Computed values

Task: estimate the HSE06 result for GaAlAsSb (space group P3m1).
Answer: calculated lowest direct bandgap 0.467 eV

Q: What does PET-MAD-S 1.6 (machine-learned potential) give for IrCu2 (space group P-3m1)?
A: The elastic stiffness c44 is 68.37 GPa, the ν_VRH is 0.297, the polycrystalline longitudinal elastic wave velocity vl is 4.630 km/s, the transverse acoustic velocity vT in polycrystalline form is 2.487 km/s and the ΘD (elastic) is 354.7 K.

Q: What does AM05 give for PdNi₂Ga (space group P4/mmm) (+1.6% (110) biaxial strain, out-of-plane dimension fixed)?
A: The calculated Eg is 0.0 eV.

Task: estimate the SevenNet-l3i5 (machine-learned potential) result for La₂Ni₃Ga (space group P-6m2).
Answer: elastic stiffness c44 14.38 GPa, ν_VRH 0.449, polycrystalline longitudinal elastic wave velocity vl 3.651 km/s, transverse acoustic velocity vT in polycrystalline form 1.116 km/s and ΘD (elastic) 138.9 K

When unstrained SiO2 (P42/mnm) is measured, the optical gap is 8.75 eV (single crystal, 290 K, optical absorption threshold).
Q: What does DD-r2SCANH give for α-cristobalite SiO₂ (space group P4₁2₁2) ((110) in-plane biaxial strain of +2%)?
A: The calculated lowest direct bandgap is 10.48 eV.

Task: estimate the r²SCAN result for Ba₂Mg (space group I4/mmm) (remark: without LO-TO splitting).
Answer: ω_max(Γ) 158 1/cm

Task: estimate the PBEsol result for CdZn4Se5 (space group I-4m2).
Answer: volume per atom 23 Å³/atom

Q: What does PBEsol give for WPt₃In₂ (space group P4/mmm) (remark: without LO-TO splitting)?
A: The ω_max(Γ) is 158 1/cm.

Q: What does PBEsol+DMFT give for Ta₂Ti₂GeSi (space group P4mm) (applied [110]–[001] shear of +2.25%)?
A: The calculated Eg is 0.0 eV.

Task: estimate the PET-OMAD-S (machine-learned potential) result for Mg₂V₂O₇ (space group C2/m).
Answer: bulk elastic modulus 111 GPa

Q: What does PBEsol give for Rb₂MgThSe₄ (space group P2/m)?
A: The volume per atom is 30 Å³/atom.

Task: estimate the PBEsol result for HfTaNi₄Si₄ (space group Cmmm).
Answer: volume per atom 13 Å³/atom